First-principles data

| Crystal | Space group | System | experimental value | Functional | Result |
|---|---|---|---|---|---|
| SrLaMnSbO6 | Pc | - | - | HSE06 hybrid DFT | ΔHf -2.5 eV per atom |
| CrB-type yttrium monosilicide | #63 | - | - | r2SCAN meta-GGA | volume per atom 22 Å3/atom |
| Mg₃SSe₂(011̄3) | #164 | - | - | r2SCAN meta-GGA | specific surface energy 0.6 J/m^2 |
| AuBiNa₂ | #63 | start: r²SCAN | - | GW (G0W0@r2SCAN) | computed band gap 0.8 eV |
| Ca2Sb2O7 | Imma | - | Ca2Sb2O7 (Fd-3m): volume 12.27 Å³/atom (diffraction) | r2SCAN meta-GGA | volume per atom 13 Å3/atom |
| LaTh2Si6 | P6/mmm | - | - | r2SCAN meta-GGA | incompressibility 104 GPa |
| AlSc₅Se₄ | #87 | compare: mixture | - | BEEF-vdW against the same mixture relaxed again | BEEF-vdW decomposition energy ΔEd (compound minus competing-phase mixture) 62 meV per atom |
| BRh₆Zr₂ | #225 | - | - | the RPA on formation and cohesion (on r2SCAN's orbitals) | RPA cohesive energy 6.55 eV per atom |
| WC-type zirconium monotelluride(112̄0) | - | - | - | r2SCAN meta-GGA | specific surface energy 1.1 J/m^2 |
| CuGaO₃SSr₂ | #129 | - | - | r2SCAN meta-GGA | incompressibility 104 GPa |
| Mg₂O₆SbSc | #146 | - | - | G0W0@r2SCAN | computed difference between the direct and fundamental G0W0 band gaps without excitonic effects 0.09 eV |
| BiMn₂O₆Sb | #62 | - | - | r2SCAN+U | computed direct gap Eg^dir 1.41 eV |
| Fe₅O₁₆P₄ | #2 | - | - | r2SCAN+U | highest magnetic moment on any atom 4.01 μ_B; magnetization 0.00 T; energy of the lowest non-ferromagnetic order relative to the ferromagnetic state -8 meV per magnetic atom |
| MgFeCrO4 | Imma | - | - | r2SCAN+U | ρ 4.39 g/cm^3; ΔE vs. competing phases 21 meV per atom |
| anhydrous sodium sulfate-III | - | - | - | AFQMC on cohesion (against r2SCAN) | AFQMC correction to E_coh -0.03 eV per atom |
| ordered AlAs₀.₅P₀.₅ | #122 | - | - | diffusion Monte Carlo on cohesion (with LDA's fixed nodes, against r2SCAN+rVV10) | DMC correction to the cohesive energy -0.16 eV per atom |
| melilite-type Ca₂CoO₇Si₂ | - | - | - | PBEsol+DMFT at 600 K | magnetic-ion share of the DOS at whichever edge of that gap has the smaller share 4 % |
| Cl₆PaSr | #148 | - | - | r2SCAN+rVV10 | volume per atom 31 Å3/atom |
| MgNiO₄Sn(110) | #74 | - | - | r2SCAN meta-GGA | specific surface energy 1.3 J/m^2 |
| cooperite (platinous sulfide) | - | - | volume 18.36 Å³/atom (diffraction) | r2SCAN meta-GGA | volume per atom 19 Å3/atom |
| YFe2Al | Pmma | - | - | r2SCAN meta-GGA | energy by which the lowest altermagnetic ordering is favored over its best non-AM competitor -273.3 meV per magnetic atom |
| LiSbSc | #129 | - | - | r2SCAN meta-GGA | ΔHf -0.9 eV per atom |
| NbSi(101) | #63 | - | - | r2SCAN meta-GGA | specific surface energy 1.4 J/m^2 |
| BFe₅Si₂ | #140 | - | - | r2SCAN meta-GGA | ΔHf -0.2 eV per atom |